Ba$_{2}$PI (R$\bar{3}$m, no. 166) by PET-OMat-S+D3(BJ) (machine-learned potential) -> E$_{form}$ -1.57 eV per atom
LaAl$_{2}$Sb$_{2}$ (P$\bar{3}$m1, no. 164) by GGA-PBEsol -> E$_{form}$ -0.35 eV per atom
LiGaO2 (I41/amd) by r²SCAN -> E$_{form}$ -2.20 eV per atom
Co$_{3}$OsAl$_{4}$ (Im$\bar{3}$m, no. 229) by GGA-PBEsol -> E$_{form}$ -0.57 eV per atom
HfNbC2 (P-3m1) by SevenNet-l3i5 (machine-learned potential) -> E$_{form}$ -0.37 eV per atom
IrCu (P4/mmm, no. 123) by LDA -> E$_{form}$ 0.30 eV per atom
TiVC$_{2}$ (P$\bar{4}$m2, no. 115) by PET-MAD-S 1.6 (machine-learned potential) -> E$_{form}$ -0.24 eV per atom
Cu3Au-type PdAu$_{3}$ by PET-OMAD-S (machine-learned potential) -> E$_{form}$ -0.08 eV per atom [experiment: PdAu3 (alloy, Fm-3m): formation enthalpy = -32 kJ/mol (298 K, direct reaction calorimetry)]
BeCdZnTe$_{3}$ (P3m1, no. 156) by LDA -> E$_{form}$ -0.32 eV per atom
famatinite-type InGa3P4 (I-42m) by GGA-PBEsol -> E$_{form}$ -0.34 eV per atom
BaMg2BiAs (C2/m) by optB88-vdW -> E$_{form}$ -0.81 eV per atom
ordered AlP$_{0.5}$Sb$_{0.5}$ (R3m, no. 160) by GGA-PBEsol -> E$_{form}$ -0.26 eV per atom